Benchmark for Ba2CuO2Cl (R-3m)

Lattice constant a: lab: 4.264 Å (X-ray diffraction) | calculated: HSE 4.258 Å; GGA-PBEsol 4.232 Å
Volume: lab: 24.99 Å³/atom (diffraction) | calculated: SevenNet-0 (machine-learned potential) 25.59 Å³/atom; LDA+U 23.33 Å³/atom; r²SCAN 25.04 Å³/atom; PET-OMAD-S (machine-learned potential) 24.49 Å³/atom; HISS 24.84 Å³/atom; PET-OMat-S (machine-learned potential) 25.94 Å³/atom; GGA-PBEsol 24.23 Å³/atom; r²SCANh 24.94 Å³/atom; r²SCAN+rVV10 24.61 Å³/atom; HSE 25.1 Å³/atom; GGA-PBE 25.53 Å³/atom; PET-MAD-S 1.6 (machine-learned potential) 25.14 Å³/atom; AM05 24.89 Å³/atom
Lattice constant c: lab: 28.57 Å (diffraction) | calculated: GGA-PBEsol 28.12 Å; HSE 28.77 Å